First-principles data

When the (110) surface of La2CuSi in P4/mmm (10.3 Å film) is calculated with DFT (LDA) (remark: doubtful: it includes the strain energy of another functional's geometry), the surface energy per unit area is 0.93 J m-2.
When a 2D form of skippenite (Bi2Se2Te) (3L) is calculated with PET-OMAD-S+D3(BJ) (machine-learned potential), the cleavage energy Ecl is 0.68 J m-2.
We ran DFT-PBEsol on the (101) surface of Hf4NiP in P4/mcc (8.0 Å film) and found that its nearest-neighbor distance averaged over all atoms is 2.602 Å, its separation of the film's two opposite outermost atomic planes is 6.482 Å and its closest atom–atom distance is 2.493 Å.
We ran HSEsol on a 2D form of BP in P63/mmc (5L) and found that its calculated minimum direct band gap is 0.304 eV. In experiments on BP (F-43m), the smallest direct gap is 4.25 eV (film, photo- and electroreflectance).
We ran SevenNet-l3i5 (machine-learned potential) on a substitutional O impurity at the N site in TaNbN2 in P-6m2 (1 in every 24 substituted) and found that its ΔE_sub is -0.75 eV.
We ran revPBE on the HfCuGe(001) surface in I4/mmm (thickness t = 20.0 Å) and found that its D(E) averaged from about 0.2 eV below to about 0.2 eV above EF is 0.363 states/eV per atom.
When In3Ga2P5 in I-4m2 is calculated with DFT-PBE, the cell volume per atom is 24.1 Å³ per atom.
When Hf3Sb in P63/mmc is calculated with DFT-PBEsol, the calculated bandgap energy is 0.00 eV.
When Ge3Si in P3m1 is calculated with hybrid DFT (HSE06), the calculated max. energy gap near EF is 0.928 eV and the calculated electronic gap between occupied and empty levels is 0.928 eV.
We ran DFT-PBEsol on InGa3Al4O12 in R3 and found that its density is 5.522 g/cm3, its nearest-neighbor distance averaged over all atoms is 1.897 Å, its lattice constant a is 4.950 Å, its cell length c is 26.53 Å, its mean Ga–neighbor distance (6 nearest neighbors) is 2.014 Å and its mean In–neighbor distance (6 nearest neighbors) is 2.157 Å.
When a neutral Ga interstitial in InGaAl2N4 in Pmm2 (32-atom cell, from the pure elements) is calculated with DFT-PBE (remark: doubtful: it includes the strain energy of another functional's geometry), the formation enthalpy is 7.44 eV.
When a substitutional vanadium impurity at the Ti site in Ba4Ti2PtO10 in Cmce (1 in every 4 substituted) is calculated with DFT (r2SCAN) (remark: doubtful: it includes the strain energy of another functional's geometry), the ΔE_sub is 2.07 eV.
When Cd2PbHg3S3Se3 in P31m is calculated with WC (remark: doubtful: it includes the strain energy of another functional's geometry), the ΔH_mix relative to CdHgSSe (P3m1) and PbHgSSe (P3m1) is -5.639 meV atom⁻¹.
We ran HSE06@PBE on a (110)-oriented slab of InP (roughly 8 Å in thickness, outermost P sites occupied by Sb) and found that its ionisation energy is 4.60 eV.
When a 2D form of TaS2 in R-3m (layer number N = 1) is calculated with PBE+D3(BJ), the formation energy is -1.06 eV atom⁻¹.
We ran DFT-PBE on A15 Nb3Ge and found that its formation energy is -0.30 eV atom⁻¹.
When rutile TiO2 in P42/mnm is calculated with DFT-PBEsol, the cell volume per atom is 10.4 Å³ per atom. Measurements on it find a volume of 10.39 Å³/atom (300 K, diffraction).
We ran DFT (r2SCAN) on the (11-20) surface of WMoC2 in P-6m2 (7.2 Å film) and found that its surface energy per unit area is 3.74 J m-2.
We ran MACE-MPA-0 (machine-learned potential) on a neutral O vacancy (site 1 of 6) in ZnSiO3 in Cm (40-atom cell, from the pure elements) (remark: doubtful: the cells may differ in a second way, such as a distortion that only some of them made, so their differences needn't come from the stated change) and found that its formation enthalpy is 5.95 eV.
When a 2D form of As2Sb2SeTeS4 is calculated with PBEsol+D3(BJ) (remark: doubtful: it includes the strain energy of another functional's geometry), the enthalpy of mixing from the two-dimensional end members As2Sb2SeTe5 and As2Sb2SeS5 of the same structure type is 47.52 meV atom⁻¹.
When a substitutional B impurity at the Ge site in rutile GeO2 in P42/mnm (1 in every 8 substituted) is calculated with hybrid DFT (HSE06), the calculated max. energy gap near EF is 2.880 eV, the calculated electronic gap between occupied and empty levels is 0.000 eV, the total magnetic moment per cell is 0.996 μ_B and the highest spin magnetic moment among all atomic sites is 0.271 μ_B. Experiment gives undoped GeO2 (rutile, P42/mnm) a band gap of 4.68 eV (10 K, optical absorption).
When a substitutional C impurity at the N site in willemite-II Si3N4 (1 in every 16 substituted) is calculated with RPBE+D3, the calculated max. energy gap near EF is 2.445 eV and the calculated electronic gap between occupied and empty levels is 0.944 eV. In experiments on undoped Si3N4 (amorphous), the band gap is 5.0 eV (stoichiometric).
When the (111) surface of L12 PtNi3 in Pm-3m (6.2 Å film) is calculated with MACE-MPA-0 (machine-learned potential), the surface energy per unit area is 1.82 J m-2.
We ran DFT (LDA) on FeOCl in Pmmn and found that its D(E) averaged from about 0.2 eV below to about 0.2 eV above EF is 1.085 states/eV per atom, its spin polarization near the Fermi level is -46.66 % and its highest spin magnetic moment among all atomic sites is 3.045 μ_B.